Within DFT-PBEsol, Y5Sc4Rh4 (I4/m) is found to have a calculated band gap of 0.0 eV.

Within DFT-r2SCAN, the (100) face of WRuNi2 (I4/mmm) (7.3 Å thick) is found to have a calculated band gap of 0.0 eV.

Within DFT-PBEsol, ScIn2CrO6 (R3) is found to have a calculated band gap of 0.7 eV.

Within HISS, the (110) face of FeRh2Al3 (P4/mmm) (6.2 Å thick) is found to have a calculated band gap of 0.0 eV.

Within HISS, the (100) surface of Pb5SSe3Te (I4mm) (8.7 Å film) is found to have a calculated band gap of 1.6 eV.

The (101) face of Y5CuGa4 (P4/mmm) (10.2 Å thick) was studied in DFT-HSE06, where its calculated band gap equals 0.0 eV.

Within DFT-HSE06, the (100) face of Ag2ZnIn (I4/mmm) (6.2 Å thick) is found to have a calculated band gap of 0.0 eV.

The (11-20) face of YSc2S3 (P-3m1) (3.7 Å thick) was studied in DFT-PBEsol, where its calculated band gap equals 0.0 eV.

Within DFT-PBEsol, the (100) face of MgCdZn2O4 (I-4m2) (8.8 Å thick) is found to have a calculated band gap of 0.6 eV.

The (110) face of Ba3Pd2Ge4 (C2/m) (15.9 Å thick) was studied in DFT-HSE06, where its calculated band gap equals 0.0 eV.

Within N12, Cs3NaLa2Ru2O12 (P-4m2) is found to have a calculated band gap of 0.0 eV.

Experiment gives bulk SrPd2Sb2 (CaBe2Ge2 type, P4/nmm) a band gap of 0 eV (a metal, no gap). Within DFT-HSE06, the (100) face of SrPd2Sb2 (P4/nmm) (11.6 Å thick) is found to have a calculated band gap of 0.0 eV.

W3Ag2 (C2/m) was studied in rMS-RPBEl, where its calculated band gap equals 0.0 eV.

The (10-11) surface of Ti8Ta6Al (R-3) (11.8 Å film) was studied in DFT-HSE06, where its calculated band gap equals 0.0 eV.

A 2D form of AuInTe2 (Pccm) (1 monolayer) was studied in DFT (LDA), where its calculated band gap equals 2.0 eV.

Within HSEsol, ScZrCoSi2 (C2/m) is found to have a calculated band gap of 0.0 eV.

The (11-20) face of NiCu5 (P-3m1) (7.5 Å thick) was studied in DFT-HSE06, where its calculated band gap equals 0.0 eV.

RbLi2AsCl6 (R-3) was studied in AM05, where its calculated band gap equals 3.6 eV.

Within DFT-HSE06, Ag3AsS4 (silver thioarsenate) (Pmn21) is found to have a calculated band gap of 1.6 eV.

Within DFT-HSE06, the (100) face of CaIr2In7 (I4/mmm) (6.8 Å thick) is found to have a calculated band gap of 0.0 eV.

Experiment gives CrCl3 (R-3) an optical gap of 1.76 eV (single crystal, low-temperature absorbance). rhombohedral chromium(III) chloride was studied in rev-vdW-DF2, where its calculated band gap equals 1.6 eV.

Within LAK, Tl2CSe2S (Cc) is found to have a calculated band gap of 1.7 eV.

Within DFT-HSE06, the (001) face of SrLaAu3 (Cmcm) (6.9 Å thick) is found to have a calculated band gap of 0.0 eV.

Within TM, VCu2Ni (I-4m2) is found to have a calculated band gap of 0.0 eV.